Sc3Fe3GaGe2 (space group P-62m) by DFT (r2SCAN) => bulk modulus B0 107 GPa
Co5Ge (space group P21/m) by DFT (r2SCAN) => bulk modulus B0 188 GPa
delta-AlO(OH) (space group Pmn21) by DFT (r2SCAN) => bulk modulus B0 172 GPa [experiment: bulk modulus = 162.9 GPa (single crystal, Brillouin scattering)]
Pd13Te3 (space group Fd-3m) by DFT (r2SCAN) => bulk modulus B0 148 GPa
YPS4 (space group P21/c) by r²SCAN+rVV10 => bulk modulus B0 15 GPa
Mo3Mn2Ru4Zn2Al (space group I4/mmm) by DFT (r2SCAN) => bulk modulus B0 190 GPa
Fe2TiO5 (space group Cmcm) by DFT (r2SCAN) => bulk modulus B0 188 GPa
Na2RuTaO6 (space group P21/c) by DFT (r2SCAN) => bulk modulus B0 147 GPa
Hf2W3Mo2Zn (space group P4/mmm) by DFT (r2SCAN) => bulk modulus B0 201 GPa
HfO2 (space group Pca21) by DFT (r2SCAN) => bulk modulus B0 222 GPa [experiment: HfO2 (PbCl2 type, Pnma): bulk modulus = 340 GPa]
ScMn4C3 (space group P4/mmm) by DFT (r2SCAN) => bulk modulus B0 160 GPa
Zr2Mn3Ga (space group P63/mmc) by DFT (PBEsol) => bulk modulus B0 186 GPa
MgTi2CN2 (space group P-3m1) by DFT (r2SCAN) => bulk modulus B0 230 GPa
Mg5VO6 (space group R-3m) by DFT (r2SCAN) => bulk modulus B0 169 GPa
Mn2FeRuO6 (space group R-3) by r²SCAN+U => bulk modulus B0 161 GPa
ScFeRh2 (space group Fm-3m) by DFT (r2SCAN) => bulk modulus B0 175 GPa
Ca2Os2O7 (space group Fd-3m) by DFT (r2SCAN) => bulk modulus B0 176 GPa
LiInGeAs (space group R-3m) by r²SCAN+rVV10 => bulk modulus B0 53 GPa
BC3N (space group R3m) by DFT (r2SCAN) => bulk modulus B0 420 GPa
KMn3O6 (space group Cmcm) by r²SCAN+U+rVV10 => bulk modulus B0 68 GPa
AcCuO2 (space group R-3m) by r²SCAN+rVV10 => bulk modulus B0 101 GPa
Sc10ZrO2N10 (space group C2/m) by DFT (r2SCAN) => bulk modulus B0 199 GPa
Li2Mn2GaTe5 (space group P21) by DFT (r2SCAN) => bulk modulus B0 30 GPa
RuGe2 (space group C2/m) by DFT (r2SCAN) => bulk modulus B0 158 GPa